Compound & Space group & System & Method & Remark & Result & measured \\
\hline
ordered Hf0.5Ti0.5N & Pmmn & (010) surface plane, thickness t = 8.7 Å & LDA & - & theoretical band gap 0.00 eV & - \\
ordered Sn0.25Si0.25Ge0.5 & Pmn21 & (100) surface plane, hydrogen-terminated film, 4.1 Å thick & PBE & - & electron affinity 3.04 eV & - \\
NbVS4 & P-6m2 & Ti_V, 1-in-4 replacement & SevenNet-0 (machine-learned potential) & doubtful: it includes the strain energy of another functional's geometry & substitution energy -1.12 eV & - \\
LuS & P63/mmc & (10-10) surface, 15.7 Å film & PBEsol & - & surface energy 1.05 J/m² & - \\
Ga7AlP2As6 & Cm & - & PBEsol & - & mean distance from Ga to its 4 nearest neighbours 2.428 Å; mean distance from Al to its 4 nearest neighbours 2.429 Å & - \\
Zn2SrN2 & P-3m1 & - & PBE+D3 & - & theoretical smallest direct gap 0.524 eV & band gap = 1.6 eV (powder) \\
MoTaAs2I2 & Cm & 2D sheet, number of layers: 1 & PBE+D3(BJ) & doubtful & work function 3.39 eV & - \\
MoGeSi & I4mm & (110) surface plane, thickness t = 9.2 Å & revPBE & - & work function 4.20 eV & - \\